Calculated properties

[LAK] monoclinic ordered LiTa0.5Nb0.5O3 (C2, No. 5): theoretical VBM–CBM gap = 4.33 eV
[PBEsol] tetragonal SnZrSr2O6 (P4/m, No. 83): theoretical VBM–CBM gap = 3.30 eV
[HSE06+D3(BJ)-ATM] orthorhombic GaTeCl (Pnnm, No. 58), freestanding sheet, 3-layer: theoretical VBM–CBM gap = 3.13 eV
[PBE] In2Ga2PAs2Sb (Pmm2): theoretical VBM–CBM gap = 0.00 eV
[PBEsol] Ti2Ni2PtSi (P21/m): theoretical VBM–CBM gap = 0.00 eV
[revPBE+D3(BJ)] rhombohedral zinc thiogallate (R-3m, No. 166): theoretical VBM–CBM gap = 1.14 eV
[PBEsol] Cd5S3SeTe (R3m): theoretical VBM–CBM gap = 0.00 eV
[PBE] monoclinic ordered In0.5Ga0.5As (Cm, No. 8) (remark: doubtful: so small a gap may close between the k-points): theoretical VBM–CBM gap = 0.04 eV [observed: In0.5Ga0.5As (alloy, F-43m): band gap = 0.81 eV]
[PBEsol] orthorhombic CuAl2 (Pmmm, No. 47): theoretical VBM–CBM gap = 0.00 eV [observed: CuAl2 (CuAl2 type, I4/mcm): band gap = 0 eV (a metal, no gap)]
[HSE03] hexagonal Tl3Br2I (P-6m2, No. 187), (11-20) facet, 6.8 Å slab: theoretical VBM–CBM gap = 2.69 eV
[HSE06+D3(BJ)] aluminum nitride, (10-10) facet, 13.5 Å slab: theoretical VBM–CBM gap = 3.92 eV [observed: bulk AlN (2H, P63mc): band gap = 6.2 eV (300 K)]
[GLLB-SC] CdI2-type hafnium diselenide, freestanding sheet, 3-layer: theoretical VBM–CBM gap = 1.04 eV [observed: bulk HfSe2 (1T octahedral layered, P-3m1): band gap = 1.13 eV]
[HSE06] β-quartz beryllium fluoride, (10-11) facet, 10.0 Å slab: theoretical VBM–CBM gap = 8.44 eV
[PBE0@PBE] rock-salt silver chloride (Fm-3m, No. 225), (001) facet, 5.6 Å slab: theoretical VBM–CBM gap = 3.63 eV [observed: bulk AgCl (rock-salt, Fm-3m): band gap = 3.2 eV (300 K, indirect)]
[PW91] Ge6Te5S, freestanding sheet: theoretical VBM–CBM gap = 0.97 eV
[PBE] ScGaN2 (P4/mmm): theoretical VBM–CBM gap = 0.00 eV
[HSE06@PBE] chalcopyrite MgSiAs2 (I-42d): theoretical VBM–CBM gap = 1.74 eV [observed: band gap = 1.83 eV]
[HSE06@PBE] monoclinic silver carbonate, (001) facet, 9.8 Å slab: theoretical VBM–CBM gap = 2.41 eV [observed: bulk Ag2CO3 (monoclinic, P21/m): band gap = 2.5 eV]
[HSEsol] trigonal ordered AlP0.5Sb0.5 (P3m1, No. 156), (11-20) facet, 8.2 Å slab: theoretical VBM–CBM gap = 1.84 eV
[r²SCAN] MgCd (Pmma), (110) surface, 5.5 Å film: theoretical VBM–CBM gap = 0.00 eV
[PBEsol0] orthorhombic In2Sc2YN5 (Imm2, No. 44): theoretical VBM–CBM gap = 2.67 eV
[GW (G₀W₀@PBE)] orthorhombic ordered Mg0.25Zn0.75O (Amm2, No. 38): theoretical VBM–CBM gap = 2.80 eV [observed: Mg0.25Zn0.75O (alloy, P63mc): band gap = 3.83 eV (film, optical absorption)]
[PBE] orthorhombic ordered NbW0.5Mo1.5 (Cmm2, No. 35): theoretical VBM–CBM gap = 0.00 eV
[AM05] HfTiSi2 (Pmn21): theoretical VBM–CBM gap = 0.00 eV